Computed values

formula; symmetry; case; experimental value; theory; remark; result
CaMg2PBi; P3m1, No. 156; +2.4% biaxial strain in the (11-20) plane; -; PBEsol; -; mean atomic volume 26 Å^3/atom
Lu2Co3Si5; Ibam, No. 72; -; -; r²SCAN; -; net magnetization 0.1 μB per atom
ordered Cd0.2Mg0.8S; R3m, No. 160; -; -; SevenNet-0 (machine-learned potential); -; "Voigt–Reuss–Hill shear modulus 20.66 GPa; modulus of elasticity (Hill average) 54.91 GPa; elastic stiffness constant C11 87.36 GPa; elastic stiffness constant C12 39.14 GPa; elastic stiffness constant C13 34.09 GPa; elastic stiffness constant C33 91.98 GPa"
Pb3Sn2S4Se; Cm; -; -; PBE; -; mean atomic volume 27 Å^3/atom
zinc-blende ZnS; F-43m, No. 216; -3.6% biaxial strain in the (001) plane; unstrained ZnS (F-43m): volume = 19.09 Å³/atom (diffraction); LDA; -; mean atomic volume 18 Å^3/atom
Ca6Bi3Br2Cl; P31m, No. 157; -; -; r²SCAN; doubtful; direction-averaged hole mass mh (harmonic mean) 0.703 m₀
ordered Si0.625Ge0.375; P-43m, No. 215; -; -; PW91; -; calculated VBM–CBM gap 0.5 eV
M-gadolinium niobate; -; -; -; PBE+U; -; mean atomic volume 13 Å^3/atom